Computed values

hybrid DFT (HSE06) run on ZnO (zinc monoxide) [Pm-3n] finished: V/N = 14.6 Å3/atom [measured: ZnO (P63mc): volume 11.90 Å³/atom (293 K, diffraction)]